Calculated properties

- AlZn₂Mn₃(110) surface in P4/mmm, no. 123, 5.8 Å thick: DFT-PBE electronic density of states near the Fermi level (within about 0.2 eV) 0.744 states/eV per atom, spin polarization near the Fermi level -30.69 %, largest on-site spin moment 3.509 μ_B
- Al₄As₃P in P4̄3m, no. 215: DFT-PBE average volume per atom 23 Å³ per atom
- MoW₃S₈ in P6̄m2, no. 187, Mo_W⁰ defect (site 2 of 2), 36-atom supercell, elemental reference states: TPSS (remark: doubtful: it includes the strain energy of another functional's geometry) E_form -0.2 eV
- yttrium indium oxide (YInO₃) in Pm, no. 6: DFT-PBEsol electron effective mass m* 0.31 m_e
- chalcopyrite magnesium germanium arsenide(110) surface, 6.3 Å thick: SevenNet-0 (machine-learned potential) γ_surf 0.5 J m-2
- arsenic triselenide (As₂Se₃) in R3̄m, no. 166, 2D slab, 2 ML: DFT (LDA) cleaving energy 0.3 J m-2
- CsCl-type AuLu(110) surface, 14.8 Å thick: DFT-r2SCAN γ_surf 1.2 J m-2
- Ta₂NaKO₆ in P4/mmm, no. 123, Nb_Ta defect, 1 in every 6 substituted: DFT-PBE unit cell dimension a 4.000 Å, lattice parameter c 8.037 Å, average bond length at the dopant site (6 nearest neighbors) 2.005 Å, change in average atomic volume 0.158 %
- Cu2O in Pn-3m, (111) surface, 7.3 Å film: HSE03 (remark: doubtful: the step to a band edge, which was taken from another method's bands, may not hold here) ionization energy 5.6 eV; vs measured: ionisation energy 5.78 eV ((111) face, 90 K, 6 eV laser photoemission)
- SnCuAg₂(100) surface in Pmn2₁, no. 31, 4.6 Å thick: DFT-PBEsol workfunction 4.4 eV
- PtTe in R3̄m, no. 166, Sb_Te defect, biaxial ε∥ = +1% on (0001), doping level 1/14: MS2 (remark: doubtful: it includes the strain energy of another functional's geometry) ΔE_sub 0.2 eV
- ReSTe in P63mc, sheet, 4 layers: PBE+D3(BJ) cleaving energy 0.7 J m-2
- SnTlCsCl₆ in F4̄3m, no. 216: PET-OMat-S (machine-learned potential) enthalpy of mixing ΔH_mix from the Fm3̄m end members Tl₂SnCl₆ and Cs₂SnCl₆ 4.854 meV atom⁻¹
- Sr2CuO3 in Immm: DFT-PBEsol electronic density of states near the Fermi level (within about 0.2 eV) 0.115 states/eV per atom
- VBrCl in Cm, no. 8, Cl_Br⁰ defect, 36-atom supercell: r²SCAN+D3(BJ) cell spin magnetic moment 0.000 μ_B, largest on-site spin moment 2.426 μ_B
- PbSi₅Ge₃C₃ in Cm, no. 8: DFT-r2SCAN average volume per atom 17 Å³ per atom